Calculated properties

According to vdW-DF-cx, the (110) ordered NiGe₀.₅Si₀.₅ surface (#25) (4.6 Å thick) has an E_vac − E_F of 4.68 eV. At the HSE06@PBE level, a sheet of Sn2Ge2SeTe3 (Pm) (2 layers) (remark: doubtful: the step to a band edge, which was taken from another method's bands, may not hold here) shows an ionization potential (IP) of 3.86 eV. At the DFT (LDA) level, neutral Nᵢ in B1 zirconium nitride (32-atom simulation cell) shows a density of states within about 0.4 eV of the Fermi energy of 0.329 states/eV per atom. Experimentally, KPb (I41/acd) has a volume of 39.21 Å³/atom (diffraction). At the DFT (PBE) level, KPb (P4/mmm) shows a mean atomic volume of 36.2 Å³/atom. As measured, bulk ZrNi (CrB type, Cmcm) has a band gap of 0 eV (a metal, no gap). At the DFT (PBE) level, the (010) CrB-type ZrNi surface (5.0 Å thick) shows a calculated energy band gap of 0.00 eV. At the rev-vdW-DF2 level, Sb_{Si} in TaSiC₂ (#160) (1 out of 16) shows a density of states within about 0.4 eV of the Fermi energy of 0.327 states/eV per atom. At the PET-OMat-S (machine-learned potential) level, Si₅CGe₄ (#44) shows a mean atomic volume of 19.0 Å³/atom. According to DFT (PBEsol), the (110) NaScHgCd surface (#99) (7.4 Å thick) has a density of states within about 0.2 eV of the Fermi energy of 0.995 states/eV per atom. At the PBE0@PBE level, a thin film exposing the (110) face of indium phosphide (InP) (~8 Å thick, outermost P replaced by Sb) shows a calculated lowest direct bandgap of 1.926 eV. At the DFT (r2SCAN) level, the (001) surface of bcc Fe (Im-3m) (5.7 Å film) shows a magnetic moment of 2.92 μ_B/atom. According to PBE+D4, AgAuAs2O6 (C2/c) (remark: doubtful: it includes the strain energy of another functional's geometry) has an E_mix (ref. AgAsO₃ and AuAsO₃, both C2/c) of 5.499 meV atom⁻¹. According to hybrid DFT (HSE06), the (111) cubic rubidium hexabromostannate surface (12.7 Å thick) has a calculated energy band gap of 2.55 eV. At the B3LYP level, Pb substituting for Ga (site 2 of 2) in In3Ga2AlP6 (Cm) (1 in 6) (remark: doubtful) shows a net spin magnetic moment per cell of 1 μ_B. At the DFT (PBE) level, CaCuF₄ (#140) (remark: doubtful) shows a calculated HOMO-LUMO energy gap ΔE_HL of 0.946 eV. According to DFT (PBEsol), Pb_{Fe} in iron(III) oxide (Fe₂O₃) (#167) (1 out of 16) has a cell length a of 4.850 Å, a unit-cell edge length c of 13.30 Å, an average distance from the dopant site to its 6 nearest neighbors of 2.191 Å and a relative change in volume per atom of 7.495 %. According to DFT (PBE), ordered Mg₂Sn₀.₅Si₀.₅O₄ (#216) has a calculated largest gap near E_F of 2.982 eV and a calculated HOMO-LUMO energy gap ΔE_HL of 2.982 eV.